DFT (r2SCAN) gives Th3Ni2RuAl3 (P-62m) a rigidity modulus of 43 GPa and a Young's modulus of elasticity of 114 GPa. r2SCAN+U predicts that LiEuP (P63/mmc) has an energy of the trivalent state relative to the divalent state of 1.00 eV per ion and a volume reduction of the trivalent state relative to the divalent state of 12.3 %. r2SCAN+rVV10 gives Ba2CrP2 (Ibam) a volumetric mass density of 4.58 g/cm3, an atomisation energy per atom of 4.04 eV atom⁻¹ and an electronic DOS g(E_F) of 0.533 per eV per atom. DFT (r2SCAN) gives BaCrHO2 (Amm2) a V/N of 12.9 A^3/atom. DFT (r2SCAN) gives Tc2LaNaO6 (Pmn2_1, orthorhombic) an E_f of -2.30 eV atom⁻¹. HSE06 with spin-orbit coupling predicts that CdCsSb (P6_3/mmc, hexagonal) has a calculated energy gap of 0.60 eV. r2SCAN+U gives nickel orthotitanate (Cmmm, orthorhombic) an E_f of -2.03 eV atom⁻¹. r2SCAN+U predicts that V2NaF5 (Imm2, orthorhombic) has a largest atomic magnetic moment of 2.24 Bohr magnetons, a saturation magnetisation μ_0M_s of 0.54 T and a magnetic energy difference ΔE = E_other − E_FM (lowest-energy other order) of 2 meV per magnetic atom. DFT (r2SCAN) gives Sn2GaKSe6 (P1, triclinic) a r2SCAN-calculated ε_inf of 6.12. DFT (r2SCAN) predicts that boron oxyfluoride (Pca2_1, orthorhombic) has a volumetric mass density of 2.65 g/cm3, a ΔE vs. competing phases of -16 meV atom⁻¹ and an atomisation energy per atom of 6.06 eV atom⁻¹. DFT (r2SCAN) gives Ca5Li2B2N6 (C2, monoclinic) a volumetric mass density of 2.63 g/cm3, a ΔE vs. competing phases of 28 meV atom⁻¹ and an atomisation energy per atom of 4.77 eV atom⁻¹. DFT (r2SCAN) gives Yb2NiCu (Amm2) a volumetric mass density of 9.50 g/cm3, a ΔE vs. competing phases of 6 meV atom⁻¹, an atomisation energy per atom of 3.39 eV atom⁻¹ and an electronic DOS g(E_F) of 1.06 per eV per atom. hybrid DFT (HSE06) predicts that KYS2 (R-3m) has a calculated energy gap of 3.32 eV. In experiments on KYS2 (R-3m), the optical gap is 4.01 eV (at room temperature, from photoluminescence excitation spectra, on an Eu-doped single crystal). DFT (r2SCAN) gives Gd6N3Cl4F5 (P-4m2) a V/N of 16.6 A^3/atom. r2SCAN+rVV10 gives KOsO4 (I41/a) a largest atomic magnetic moment of 0.29 Bohr magnetons, a saturation magnetisation μ_0M_s of 0.00 T and a magnetic energy difference ΔE = E_other − E_FM (lowest-energy other order) of -15 meV per magnetic atom. hybrid DFT (HSE06) predicts that ErKO2 (R-3m, rhombohedral) (remark: 4f levels left out) has a calculated smallest valence-to-conduction band separation at the same k-point of 5.64 eV. r2SCAN+U with independent particles and r2SCAN+U's gap, at long wavelengths predicts that VCr3O6 (R3, rhombohedral) (gap: own, wavelength: 589, thickness: 500) has a zero-frequency IPA refractive index n(0) of 2.49 and an independent-particle birefringence Δn in the long-wavelength limit of 0.029. DFT (r2SCAN) gives pentatitanium trisilicide (I4/mcm, tetragonal) a volumetric mass density of 4.37 g/cm3, an atomisation energy per atom of 5.43 eV atom⁻¹ and an electronic DOS g(E_F) of 0.91 per eV per atom. When Ti5Si3 (P63/mcm) is measured, the density is 4.3 g/cm³. r2SCAN+rVV10 gives calcium iodate (P-3, trigonal) a volumetric mass density of 4.92 g/cm3, a ΔE vs. competing phases of 40 meV atom⁻¹ and an atomisation energy per atom of 3.61 eV atom⁻¹. Experiment gives Ca(IO3)2 (lautarite, P21/c) a density of 4.59 g/cm³. r2SCAN+U gives VCu4SeCl6 (F-43m, cubic) a V/N of 23.8 A^3/atom. DFT (PBE) gives sodium bismuth sulfide (C2/c, monoclinic) (treated as non-magnetic) a volumetric mass density of 5.00 g/cm3 and an atomisation energy per atom of 3.17 eV atom⁻¹. DFT (r2SCAN) predicts that OsHfAs (Pnma, orthorhombic) has a net magnetization of 0.00 μ_B/atom. DD-r2SCANH with spin-orbit coupling predicts that RbP3O8 (P1) has an E_g^dir − E_g (DD-r2SCANH) of 0.00 eV. DFT (PBE) predicts that Ag2PrO4 (I41/a) has a V/N of 13.9 A^3/atom.